[GW (G0W0@PBE)] monoclinic YScAl2N4 in #10: theoretical lowest direct band-gap energy E_dir = 1.537 eV
[GGA-PBEsol] tetragonal BeSeO4 in #82: theoretical lowest direct band-gap energy E_dir = 4.612 eV
[HSE06@PBE] orthorhombic Na2GeO3 in #36, under biaxial strain of +1.5% in the (001) plane: theoretical lowest direct band-gap energy E_dir = 4.988 eV
[GGA-PBEsol] monoclinic HfO2 in #14, uniaxially strained by +1.6% along [010]: theoretical lowest direct band-gap energy E_dir = 3.975 eV [measured: unstrained HfO2 (monoclinic, P21/c): smallest direct gap 5.61 eV (powder, 300 K, diffuse reflectance)]
[HSE] trigonal MgCdNF in #156, at 1.5 GPa: theoretical lowest direct band-gap energy E_dir = 0.251 eV
[PBE0] rhombohedral In3GaAlP5 in #160: theoretical lowest direct band-gap energy E_dir = 2.297 eV
[GGA-PBE] defect chalcopyrite CdIn2Te4 in I-4: theoretical lowest direct band-gap energy E_dir = 0.794 eV [measured: smallest direct gap 1.25 eV]
[HSE06@PBE] cassiterite (SnO2): theoretical lowest direct band-gap energy E_dir = 2.337 eV [measured: band gap 3.6 eV (bulk)]
[HSE06@PBE] rhombohedral InAlSb2 in #160, under biaxial strain of -0.75% in the (0001) plane: theoretical lowest direct band-gap energy E_dir = 1.094 eV
[HSE06@PBE] tetragonal Ca4BiSbO in #107: theoretical lowest direct band-gap energy E_dir = 1.966 eV
[DFT-LDA] GaAlAs2 in Cm, +1.5% uniaxial strain along [100]: theoretical lowest direct band-gap energy E_dir = 0.820 eV
[PBE+D3(BJ)] β-GaS in #194, under biaxial strain of +3% in the (0001) plane: theoretical lowest direct band-gap energy E_dir = 0.983 eV [measured: unstrained GaS (P63/mmc): smallest direct gap 2.92 eV (modulated reflectance at room temperature)]
[GGA-PBEsol] Li2VNbO6 in R-3: theoretical lowest direct band-gap energy E_dir = 1.440 eV
[GW (G0W0@PBE)] rhombohedral Ru4GeSi3 in #146, under biaxial strain of +2.4% in the (11-20) plane (remark: doubtful: the step to a band edge, which was taken from another method's bands, may not hold here): theoretical lowest direct band-gap energy E_dir = 0.252 eV
[rSCAN] hexagonal RbCdBr3 in #194: theoretical lowest direct band-gap energy E_dir = 3.387 eV
[GGA-PBE] orthorhombic Al7P3Sb4 in #44: theoretical lowest direct band-gap energy E_dir = 0.729 eV
[GLLB-SC] orthorhombic Cs2AuAlCl6 in #31, at 4 GPa: theoretical lowest direct band-gap energy E_dir = 3.943 eV
[HSE] ZrHfO4 in I-4m2, on the lattice of ZrTiO4: theoretical lowest direct band-gap energy E_dir = 6.170 eV
[PBE+D3] Cd2Zn2PbGeO8 in Pmm2, +1.5% shear strain between [100] and [010] (remark: doubtful: the gap is so narrow that the bands may be crossed or inverted): theoretical lowest direct band-gap energy E_dir = 0.071 eV
[DFT-LDA] trigonal Ga3AlN4 in #156, under biaxial strain of +1% in the (0001) plane: theoretical lowest direct band-gap energy E_dir = 2.469 eV [measured: Ga3AlN4 (alloy, P63mc): band gap 3.95 eV (film, 106 nm, 300 K, spectroscopic ellipsometry)]
[r2SCAN+rVV10] cubic CdV2O6 in #225, at 10 GPa: theoretical lowest direct band-gap energy E_dir = 0.268 eV
[HSE] hexagonal Zn2Al2O5 in #194: theoretical lowest direct band-gap energy E_dir = 3.884 eV
[GGA-PBEsol] orthorhombic KLaTi2O6 in #38, uniaxially strained by -2% along [100]: theoretical lowest direct band-gap energy E_dir = 2.264 eV
[HSE] SnSe2, atomically thin sheet: theoretical lowest direct band-gap energy E_dir = 1.787 eV